{"compound": "Nb2S3Se", "system": "atomically thin sheet, +2.4% equibiaxial in-plane strain", "method": "DFT (PBEsol)", "mean distance to the nearest neighbour [Å]": 2.493, "height between the outermost atoms [Å]": 3.225, "shortest distance from Se to its first shell of neighbours [Å]": 2.620, "longest distance from Se to its first shell of neighbours [Å]": 2.628}
{"compound": "SnSiO4", "space_group": "C2", "system": "biaxial ε∥ = +3%, (100) plane", "method": "DFT (PBE)", "mean electron mass [m_e]": 0.62}
{"compound": "PbMn2SeTe2", "space_group": "Imm2", "method": "MACE-MPA-0 (machine-learned potential)", "remark": "without LO-TO splitting", "top optical phonon [cm-1]": 187}
{"compound": "layered Li2MnO3", "system": "under an applied pressure of 12 GPa", "method": "MACE-MPA-0+D3(BJ) (machine-learned potential)", "volume [Å³/atom]": 7.8, "experiment": "Li2MnO3 (C2/m) at ambient pressure: volume = 8.24 Å³/atom (diffraction)"}
{"compound": "ilmenite AgBiO3", "system": "+3.6% strain along [0001], no Poisson relaxation", "method": "r2SCAN meta-GGA", "mean distance to the nearest neighbour [Å]": 2.176, "shortest distance from O to its first shell of neighbours [Å]": 2.127, "longest distance from O to its first shell of neighbours [Å]": 2.371}
{"compound": "orthorhombic perovskite BaTiO3", "system": "-3% biaxial (001) strain at constant perpendicular cell length", "method": "PET-OMAD-S (machine-learned potential)", "energy relative to the unstrained cell [meV/atom]": 28.49, "mean in-plane stress, positive in tension [GPa]": -12.95}
{"compound": "Ge2SiC", "space_group": "P-6m2", "method": "rev-vdW-DF2", "volume [Å³/atom]": 21.7}
{"compound": "Cu2Se (copper selenide)", "space_group": "Pn-3m", "method": "WC", "volume [Å³/atom]": 23.5, "experiment": "Cu2Se (F-43m): volume = 16.60 Å³/atom (diffraction)"}
{"compound": "GeY2Sb2Te7", "space_group": "P3m1", "method": "rev-vdW-DF2", "lattice constant a [Å]": 4.298, "lattice constant c [Å]": 24.01, "density [g/cm³]": 5.996, "mean distance to the nearest neighbour [Å]": 3.008, "shortest distance from Y to its first shell of neighbours [Å]": 3.001, "longest distance from Y to its first shell of neighbours [Å]": 3.150}
{"compound": "CuCl (copper chloride)", "space_group": "I41/amd", "method": "MACE-MPA-0 (machine-learned potential)", "remark": "without LO-TO splitting", "top optical phonon [cm-1]": 404, "experiment": "CuCl (F-43m): highest zone-centre phonon = 173 cm⁻¹ (single crystal, 80 K, Raman)"}
{"compound": "B2 TiZn", "system": "biaxial ε∥ = +0.8%, (001) plane", "method": "DFT (PBEsol)", "remark": "without LO-TO splitting", "top optical phonon [cm-1]": 230}
{"compound": "YInN2", "space_group": "P3m1", "method": "DFT-LDA", "shear modulus (Hill average) [GPa]": 33.38, "Young's modulus (Hill average) [GPa]": 91.22, "elastic constant C11 [GPa]": 203.9, "elastic constant C12 [GPa]": 118.8, "elastic constant C13 [GPa]": 108.2}
{"compound": "BiSc3N4 (bismuth scandium nitride)", "space_group": "C2/m", "method": "DFT (PBE)", "mean electron mass [m_e]": 0.52}
{"compound": "Hf2NbTiO8 (hafnium niobium titanium oxide)", "space_group": "P-42m", "system": "biaxial ε∥ = -0.75%, (001) plane", "method": "SevenNet-0 (machine-learned potential)", "energy relative to the unstrained cell [meV/atom]": 1.449, "mean in-plane stress, positive in tension [GPa]": -2.870}
{"compound": "ScGaO3", "space_group": "P63/mmc", "method": "DFT-LDA", "energy of formation [eV/atom]": -3.05}
{"compound": "Al-In-Bi compound AlIn3Bi4", "space_group": "P-43m", "method": "HSEsol", "calculated band gap [eV]": 0.00}